{"compound": "Fe2Nb2O7", "space_group": "C2/m", "method": "DFT (r2SCAN)", "cell volume per atom [A^3/atom]": 13.4}
{"compound": "AsP", "space_group": "R-3m", "method": "HSE06+D3(BJ)", "electronic DOS in a window of about ±0.2 eV centered on the Fermi energy [states/eV per atom]": 0.074}
{"compound": "CuAsSe2", "space_group": "Pna21", "system": "(100) surface, 7.6 Å film", "method": "HISS", "electron affinity (EA) [eV]": 4.55}
{"compound": "Ti5Ru4Cu", "space_group": "P4/m", "system": "(110) surface, 14.4 Å film", "method": "DFT (r2SCAN)", "E_vac − EF [eV]": 3.80}
{"compound": "ordered In0.2Ga0.8P0.2Sb0.8", "space_group": "R3m", "system": "(11-20)-oriented surface, 8.6 Å film", "method": "BLYP", "remark": "doubtful: it includes the strain energy of another functional's geometry", "surface formation energy [J m-2]": 0.22}
{"compound": "SrRhZnIn", "space_group": "R3m", "system": "platinum substituting for rhodium, 1 in 8", "method": "DFT (r2SCAN)", "length of lattice vector a [angstrom]": 4.408, "c-axis length [angstrom]": 17.38, "average distance from the dopant site to its 6 nearest neighbors [angstrom]": 2.693, "ΔV/V (per-atom volumes) [%]": 0.158}
{"compound": "PdGaO2", "space_group": "R-3m", "system": "(11-20)-oriented surface, 8.8 Å film", "method": "PBEsol+DMFT", "largest screened d-shell local moment in the paramagnetic phase [μ_B]": 0.354, "instantaneous d-shell moment (maximum over sites) [μ_B]": 0.930, "quasi-particle mass in units of the bare band mass": 1.839}
{"compound": "AgGa2AsSe2", "space_group": "I-4m2", "system": "(100) surface, 6.0 Å film", "method": "r2SCAN+D4", "surface formation energy [J m-2]": 0.67}
{"compound": "rock-salt strontium oxide", "space_group": "Fm-3m", "observed": "band gap = 5.7 eV", "method": "hybrid DFT (HSE06)", "calculated band gap [eV]": 4.77}
{"compound": "Ti5Se4", "space_group": "I4/m", "method": "BEEF-vdW", "electronic DOS in a window of about ±0.2 eV centered on the Fermi energy [states/eV per atom]": 0.775}
{"compound": "Sr3Pd2Ge4", "system": "thin film exposing the (110) face, about 8 Å thick (on the ordered crystal's own axes), with Ni for the outermost Pd", "method": "DFT-PBEsol", "E_vac − EF [eV]": 3.39}
{"compound": "laurionite-type BaHOCl", "system": "(0 1 0)-oriented surface, 11.9 Å film", "method": "DFT (r2SCAN)", "surface formation energy [J m-2]": 0.31}
{"compound": "Gd2Mo3O12 (gadolinium molybdate)", "space_group": "P-421m", "system": "chlorine substituting for oxygen (site 3 of 4), 1 in 24", "method": "RS-DDH", "calculated highest occupied to lowest unoccupied eigenvalue gap [eV]": 3.333, "total spin magnetic moment of the cell [μ_B]": 29, "max. atomic spin moment ms [μ_B]": 6.935}
{"compound": "Co2Ni", "space_group": "I41/amd", "system": "(0 0 1)-oriented surface, 20.7 Å film", "method": "DFT-PBEsol", "magnetic moment [μ_B/atom]": 1.33}
{"compound": "Y7PbN8", "space_group": "Fmmm", "system": "close pair", "method": "MS0", "calculated highest occupied to lowest unoccupied eigenvalue gap [eV]": 0.000}
{"compound": "D019 MoCo3", "space_group": "P63/mmc", "system": "aluminum substituting for molybdenum, 1 in 6", "method": "DFT (r2SCAN)", "electronic DOS in a window of about ±0.4 eV centered on the Fermi energy [states/eV per atom]": 0.766, "spin polarization P close to the Fermi level [%]": -21.51, "total spin magnetic moment of the cell [μ_B]": 9.075, "max. atomic spin moment ms [μ_B]": 0.788}
{"compound": "A15 Nb3Al", "space_group": "Pm-3n", "method": "HISS+SOC", "electronic DOS in a window of about ±0.4 eV centered on the Fermi energy [states/eV per atom]": 0.983}
{"compound": "Ba4PdP2", "space_group": "I-42d", "system": "cobalt substituting for palladium, 1 in 4", "method": "hybrid DFT (HSE06)", "remark": "doubtful: it includes the strain energy of another functional's geometry", "substitution energy [eV]": 2.26}
{"compound": "TiCoP", "space_group": "Pnma", "system": "(0 1 0)-oriented surface, 7.0 Å film", "method": "DFT (LDA)", "E_vac − EF [eV]": 4.48}
{"compound": "Pt2Al", "space_group": "Pnma", "system": "(1 0 0)-oriented surface, 10.8 Å film", "method": "DFT (r2SCAN)", "electronic DOS in a window of about ±0.2 eV centered on the Fermi energy [states/eV per atom]": 0.374}
{"compound": "Bi2O2Se (bismuth oxyselenide)", "space_group": "C2/c", "observed": "Bi2O2Se (I4/mmm): formation enthalpy = -0.907 eV per atom (give or take 0.035, at 298 K, from decomposition pressures)", "method": "SevenNet-l3i5+D3(BJ) (machine-learned potential)", "E_form [eV atom⁻¹]": -0.97}
{"compound": "MgAgF4", "space_group": "P21/c", "system": "(001) surface, 5.4 Å film", "method": "HSE12", "electronic DOS in a window of about ±0.2 eV centered on the Fermi energy [states/eV per atom]": 0.527}
{"compound": "SrRh2Ga2", "space_group": "I4/mmm", "method": "TM", "electronic DOS in a window of about ±0.4 eV centered on the Fermi energy [states/eV per atom]": 0.345}
{"compound": "TaSn2S4Se2", "space_group": "P-3m1", "method": "HSE12s", "electronic DOS in a window of about ±0.4 eV centered on the Fermi energy [states/eV per atom]": 0.194}